At the PET-MAD-S 1.6 (machine-learned potential) level, the platinum silver hydride PtAg2H2 in Immm (+1.5% uniaxial deformation along [010]) shows an energy relative to the unstrained cell of 0.406 meV/atom and a uniaxial stress, positive in tension of 0.749 GPa.
At the LDA+U level, Pb2ZrTiO6 (lead zirconate titanate 50/50) in P4/mbm shows a hole mass (harmonic mean over directions) of 0.593 m_e.
According to DFT (r2SCAN), In3As2Sb in P1 (under biaxial strain of +2.25% in the (010) plane, other dimensions fixed) has an energy relative to the unstrained cell of 11.39 meV/atom and a mean in-plane stress, positive in tension of 2.537 GPa.
According to DFT (PBEsol), an atomically thin sheet of Zr2Ti2Te3Se5 has a work function of 5.10 eV.
At the DFT (PBEsol) level, Ge3SiO8 in Immm shows a lattice constant a of 5.674 Å, a lattice constant b of 6.167 Å, a lattice constant c of 6.188 Å, a density of 5.736 g/cm³ and a mean distance to the nearest neighbour of 1.831 Å.
According to DFT (PBE), Sc2InN3 in P-3m1 (+3.6% shear strain between [0001] and [1-100]) has a hole mass (harmonic mean over directions) of 0.417 m_e, an energy relative to the unstrained cell of 5.275 meV/atom and a shear stress of 3.927 GPa.
According to revTPSS, bcc wolfram has a volume of 15.8 Å³ per atom. As measured, it has a volume of 15.85 Å³/atom (diffraction).
At the DFT (PBEsol) level, the hafnium cobalt germanide HfCo6Ge6 in P6/mmm (-1.6% uniaxial deformation along [1-100]) shows a computed band gap of 0.00 eV.
At the DFT (PBE) level, ScLuAlInO6 in R3 shows a density of 5.909 g/cm³, a mean distance to the nearest neighbour of 2.018 Å, a lattice constant a of 5.380 Å, a lattice constant c of 15.39 Å and a mean distance from the Lu site to its 6 nearest neighbours of 2.206 Å.
At the PET-MAD-S 1.6+D3(BJ) (machine-learned potential) level, the scandium aluminum nitride ScAlN2 in P4/mmm (remark: without LO-TO splitting) shows a highest zone-center phonon of 664 cm⁻¹.
At the PBE+D3(BJ) level, Sn4Se5Te3 in P3m1 shows a formation energy of -0.15 eV per atom.
At the DFT (PBE) level, rocksalt zirconium(III) nitride in Fm-3m shows an elastic constant C44 of 119.9 GPa, a Poisson's ratio (Hill average) of 0.248, a longitudinal speed of sound in a polycrystal of 7.925 km/s, a transverse speed of sound in a polycrystal of 4.586 km/s and an elastic Debye temperature of 659.4 K. As measured, it has a C44 of 138 GPa (rock salt), a Poisson's ratio of 0.26 and a Debye temperature of 515 K (B1, calorimetric, computed per mole of metal atoms, not per mole of all atoms, low-temperature specific heat).
At the SCAN level, K2SnCl6 (potassium chlorostannate) in Fm-3m (remark: doubtful: it includes the strain energy of another functional's geometry) shows a formation energy of -1.69 eV per atom. In the lab, K2SnCl6 (Fm-3m) shows a formation enthalpy of -1477 kJ/mol (298 K).
At the DFT (PBE) level, the zirconium titanium nitride ZrTiN2 in P4/mmm shows a density of states within about 0.2 eV of the Fermi level of 0.407 states/eV per atom and a mean Fermi velocity of 7.434 10⁵ m/s.
According to PET-MAD-S 1.6 (machine-learned potential), the indium gallium oxide InGaO3 in R3c ((0001)-plane biaxial strain: -0.8%) has a lowest optical phonon at the zone centre (negative if imaginary) of 144.5 cm⁻¹.
According to PBE+D3(BJ), Zr2TiSnS8 in P2/m (+1.5% uniaxial strain along [100], other dimensions held) has a mean distance to the nearest neighbour of 2.516 Å, a shortest distance from Ti to its first shell of neighbours of 2.453 Å and a longest distance from Ti to its first shell of neighbours of 2.487 Å.
According to PBE+U, the europium calcium zinc arsenide EuCa9Zn5As10 in Cm has a lattice constant a of 21.26 Å, a lattice constant b of 4.231 Å, a lattice constant c of 14.19 Å and a β of the conventional cell of 109.9 °.
At the PBE0@PBE level, InAlPAs in Pmm2 shows a computed band gap of 2.26 eV.
According to PET-MAD-S 1.6 (machine-learned potential), In4Te2SeS in I-4m2 (under biaxial strain of +4.5% in the (001) plane, other dimensions fixed) has an energy relative to the unstrained cell of 29.83 meV/atom and a mean in-plane stress, positive in tension of 3.435 GPa.
According to DFT (PBEsol), the Ta-Mo-Li compound Ta2MoLi in Fm-3m has a lattice constant a of 6.345 Å, a density of 12.09 g/cm³ and a mean distance to the nearest neighbour of 2.747 Å.
According to DFT (PBEsol), alpha-quartz silicon(IV) oxide in P3_221 ((0001)-plane biaxial strain: +2.4%) has a computed smallest direct gap of 5.908 eV. In the lab, unstrained SiO2 (P42/mnm) shows an optical gap of 8.75 eV (single crystal, 290 K, optical absorption threshold).
At the hybrid DFT (HSE06) level, monoclinic caustic soda in P2_1/m (under biaxial strain of +2% in the (001) plane, other dimensions fixed) shows a computed band gap of 4.73 eV.
At the DFT (PBE) level, GeSiO4 in Pmn2_1 shows a hole mass (harmonic mean over directions) of 1.318 m_e.
At the DFT (PBE) level, the strontium calcium titanium oxide SrCaTi2O6 in Cmcm (under biaxial strain of +2% in the (001) plane, other dimensions fixed) shows an energy relative to the unstrained cell of 10.68 meV/atom and a mean in-plane stress, positive in tension of 7.273 GPa.
At the DFT (PBEsol) level, an atomically thin sheet of hafnium platinum selenide HfPt3Se8 (biaxial strain ε_∥ = +0.8%) shows a computed smallest direct gap of 0.855 eV.
At the DFT (PBEsol) level, C38-type manganese aluminum germanide (-1% uniaxial deformation along [001]) shows a volume of 14.3 Å³ per atom. As measured, unstrained MnAlGe (P4/nmm) has a volume of 15.15 Å³/atom (diffraction).
According to SevenNet-l3i5 (machine-learned potential), the hafnium ruthenium silicide HfRuSi2 in Pmma has a formation energy of -0.55 eV per atom.
According to DFT (PBE), Tl3SbTe3 in R3m has an electron effective mass of 0.20 electron masses.
At the PET-OMat-S (machine-learned potential) level, Zn6S5Se in P3m1 (under biaxial strain of +1.5% in the (0001) plane, other dimensions fixed) shows an energy relative to the unstrained cell of 4.552 meV/atom and a mean in-plane stress, positive in tension of 2.255 GPa.
According to DFT (LDA), Fe3Si (triiron silicide) in Pm-3m has a density of states within about 0.2 eV of the Fermi level of 1.407 states/eV per atom, a mean Fermi velocity of 1.791 10⁵ m/s, a spin polarisation near the Fermi level of -51.88 % and a largest spin moment on one atom of 1.494 μB. Experimentally, Fe3Si (Fm-3m) has an ordered moment of 1.2 μB (for Fe).
According to LAK, the manganese ruthenium arsenide MnRuAs in P-62m ((0001)-plane biaxial strain: +1.5%) has a density of states within about 0.2 eV of the Fermi level of 0.404 states/eV per atom, a spin polarisation near the Fermi level of 29.28 %, a largest spin moment on one atom of 4.031 μB, an energy relative to the unstrained cell of 3.469 meV/atom and a mean in-plane stress, positive in tension of 0.700 GPa.
At the LAK level, the scandium indium aluminum nitride Sc2In2AlN5 in R3m (-0.75% uniaxial deformation along [0001]) (remark: doubtful: the k-points may have missed a band edge, or a crossing of bands) shows a hole mass (harmonic mean over directions) of 0.614 m_e.